Calculated properties

compound & space group & functional & magnetic moment [μ_B/atom] & observed \\
\hline
RuPuSr2O6 & P21/c, No. 14 & r²SCAN & 0.20 & - \\
chromium arsenate & Imma, No. 74 & r²SCAN+U & 0.17 & - \\
Hg2Mn2SF6 & Fd-3m & r²SCAN+U & 0.00 & - \\
gadolinium tantalate & I41/a, No. 88 & r²SCAN & 0.00 & GdTaO4 (C2/c): saturation moment per atom 1.147 μB (powder, saturating magnetisation at 2 K and 9 T) \\
lithium copper vanadate & Imma, No. 74 & r²SCAN & 0.00 & saturation moment per atom 0.1643 μB (single crystal, in a saturating field, along c, 1.3 K, pulsed-field magnetisation) \\
PuAc2K3S6 & C2/m, No. 12 & r²SCAN+rVV10 & 0.42 & - \\
Pa2TlK3Se6 & C2/m, No. 12 & r²SCAN+rVV10 & 0.00 & - \\
RhIn2Na2O6 & C2/m, No. 12 & r²SCAN & 0.09 & - \\
In2Mg3Ba2 & C2/m, No. 12 & r²SCAN & 0.05 & - \\
FeHf2 & Fd-3m, No. 227 & r²SCAN & 0.00 & - \\
Ba6As3O2 & I4/mmm, No. 139 & r²SCAN+rVV10 & 0.00 & - \\
Cs2TlCu2Cl7 & I4/mmm & r²SCAN+rVV10 & 0.00 & - \\
FeLaO4 & I41/amd, No. 141 & r²SCAN+U & 0.50 & - \\
TiCu3S4 & P-43m, No. 215 & r²SCAN & 0.09 & - \\
Co2Y3B2N3 & I4/mmm, No. 139 & r²SCAN & 0.02 & - \\
Ni2AgK3Cl9 & P-3m1, No. 164 & r²SCAN+U & 0.00 & - \\